HSE06 gives YWO4 [C2/c] a computed band gap of 0.00 eV. HSE12s gives the (10-10) surface of SrZn2 [P63/mmc] (5.0 Å thick film) a computed band gap of 0.00 eV. HSE06 predicts that Mo2Mn2VCo [C2/m] has a computed band gap of 0.00 eV. HSE06 gives Sc3AlN4 [P-43m] a computed band gap of 3.75 eV. HSE06 gives the (010) surface of HgZnSSe [Pm] (10.1 Å film) a computed band gap of 2.03 eV. r²SCAN gives the (111) surface of Ti3In [Pm-3m] (7.1 Å film) a computed band gap of 0.00 eV. LDA predicts that MgZrO3 [R-3] has a computed band gap of 4.54 eV. r²SCAN predicts that the (100) surface of Sr5Ga2 [C2/c] (9.0 Å thick film) has a computed band gap of 0.00 eV. Measurements on bulk CuGaO2 (R-3m) find a band gap of 2.55 eV (powder, optical absorption). HISS+SOC gives the (10-10) surface of delafossite CuGaO2 [R-3m] (5.1 Å film) a computed band gap of 0.63 eV. HSE03 gives Al4Co4Ni4Cu3Ag [Immm] a computed band gap of 0.00 eV. HSE06 predicts that TiIrRhAl [Imm2] has a computed band gap of 0.00 eV. HSE06 gives the (010) surface of Tl2HgSe2 [Pbam] (11.4 Å thick film) a computed band gap of 1.83 eV.